{"formula": "Cu3PS4", "sg": "Pmn21", "xc": "PBEsol", "ΔEf [eV per atom]": -0.33}
{"formula": "monoclinic NiZnSSe", "sg": "Cm, monoclinic", "xc": "PBE", "DOS near EF (about ±0.4 eV) [states/eV per atom]": 0.721, "largest local spin magnetic moment μ_spin [μ_B]": 0.718}
{"formula": "FeOCl-type TiNBr", "case": "+1.5% biaxial strain in the (001) plane, other dimensions held", "xc": "PBE+D3(BJ)", "E(ε) − E(0) [meV atom⁻¹]": 5.709, "mean in-plane stress σ∥ (positive = tensile) [GPa]": 3.381}
{"formula": "GdBi2O4Br", "sg": "P4/mmm", "xc": "PBE", "ρ [g/cm^3]": 8.192, "average nearest-neighbor distance [Å]": 2.440, "lattice parameter a [Å]": 3.940, "c [Å]": 9.390, "average Gd-site bond length (8 nearest neighbors) [Å]": 2.427, "experiment": "a = 3.896, c = 9.172 Å (diffraction)"}
{"formula": "orthorhombic GeSi2", "sg": "Imm2, orthorhombic", "case": "-0.8% biaxial strain in the (001) plane", "xc": "LDA", "E(ε) − E(0) [meV atom⁻¹]": 1.387, "mean in-plane stress σ∥ (positive = tensile) [GPa]": -1.388}
{"formula": "hexagonal Cd2SeTe", "sg": "P-6m2, hexagonal", "xc": "PW91", "remark": "doubtful: it includes the strain energy of another functional's geometry", "ΔEf [eV per atom]": -0.34}
{"formula": "cubic Y3ScCu4", "sg": "Im-3m, cubic", "case": "+3% biaxial strain in the (001) plane", "xc": "PBEsol", "V/N [Å³ per atom]": 19.9}
{"formula": "SiGe", "sg": "Pm", "case": "+1.6% uniaxial strain along [010]", "xc": "GFN1-xTB (tight binding)", "E(ε) − E(0) [meV atom⁻¹]": 1.921, "uniaxial tensile stress (negative in compression) [GPa]": 1.597}
{"formula": "beta-Mg3As2", "sg": "P-3m1, trigonal", "xc": "PET-MAD-S 1.6 (machine-learned potential)", "lowest zone-center optical phonon frequency (negative if imaginary) [cm^-1]": 115.3}
{"formula": "BiScSeTe2", "case": "sheet, +2.4% uniaxial strain along a shortest lattice vector", "xc": "PBEsol", "theoretical minimum vertical band gap [eV]": 0.788}
{"formula": "hexagonal WZrS4", "sg": "P-6m2, hexagonal", "xc": "HSEsol", "theoretical bandgap [eV]": 0.00}
{"formula": "Zr2Ta3C5", "sg": "R-3m", "xc": "SCAN", "remark": "doubtful: it includes the strain energy of another functional's geometry", "ΔEf [eV per atom]": -0.80}